Computed values

Experiment gives La2O3 (C-form, Ia-3) an optical gap of 5.6 eV (film, onset of strong absorption, UV absorption edge). According to HSE06@PBE, the (10-11) face of hexagonal lanthanum sesquioxide (space group P-3m1, No. 164) (8.9 Å film) has a calculated direct band gap of 2.510 eV. At the r2SCAN level, tellurium-site iodine in cinnabar-type mercury(II) telluride (1 in 12) shows a substitution energy of 0.2 eV. At the PBEsol level, Ge3SSeTe (space group P3m1, No. 156) shows a lattice parameter along the a axis of 3.952 Å and a lattice parameter c of 9.860 Å. At the HSE06@PBE level, Sn2GeSe6 (space group P-31m) shows a calculated direct band gap of 1.362 eV. At the PBEsol+D3 level, the (001) face of zinc tin trioxide (ZnSnO3) (space group C2/m, No. 12) (18.0 Å film) shows a conduction band minimum below the vacuum level of 6.5 eV. When YTaO4 (P2/c) is measured, the optical gap is 5.1 eV (at an unstated temperature, from absorption and luminescence, on a powder). According to rev-vdW-DF2, a neutral Y interstitial in YTaO4 (space group P21) (24-atom cell) has a calculated maximum gap around the Fermi energy of 2.037 eV and a calculated E_gap (HOMO-LUMO) of 0.181 eV. At the rigid-ion Morse (force field) level, the (010) face of ordered Ge0.5Si0.5O2 (space group P21212, No. 18) (7.0 Å film) shows a surface formation energy of 2.0 J m⁻². Measurements on bulk TiO2 (anatase, I41/amd) find a band gap of 3.2 eV. At the HSE06 level, the (001) surface of baddeleyite-type TiO2 (space group P21/c) (10.0 Å film) (remark: doubtful: the cells may differ in a second way, such as a distortion that only some of them made, so their differences needn't come from the stated change) shows a calculated band-gap energy of 4.2 eV. According to PBEsol, PtRu2GaAl2 (space group Cmmm) has a density of states at the Fermi level of 0.223 states/eV per atom. According to r2SCAN, the (001) face of AgAl3 (space group P2/c, No. 13) (12.1 Å film) (remark: doubtful) has a density of electronic states g(E) within roughly 0.2 eV on either side of the Fermi level of 0.384 states/eV per atom. According to PBEsol, MoCrC2 (space group P-3m1) has a bulk modulus B of 359 GPa. At the PBEsol level, the (001) face of CrB-type ZrNi (10.1 Å film) shows a surface formation energy of 2.1 J m⁻². At the PBE level, the (100) face of ordered MgS0.6Te0.4 (space group I-4m2, No. 119) (6.4 Å film) shows a calculated band-gap energy of 1.9 eV. According to WC, the (010) face of NiCu3 (space group C2/m, No. 12) (7.5 Å film) (remark: doubtful: it includes the strain energy of another functional's geometry) has a surface formation energy of 2.1 J m⁻². At the LDA level, SrCoO2 (space group P3121, No. 152) shows a largest on-site spin moment of 2.112 Bohr magnetons. According to PET-OMAD-S (machine-learned potential), TiNbGe2 (space group Cmmm) has a Hill-averaged shear modulus GH of 43.19 GPa, a Young's modulus E in the Hill approximation of 117.2 GPa, a Voigt-Reuss-Hill Poisson ratio ν_VRH of 0.357, an aggregate compressional wave velocity VP of 5.133 km/s, a polycrystalline transverse sound velocity of 2.422 km/s and a θD^el of 321.2 K.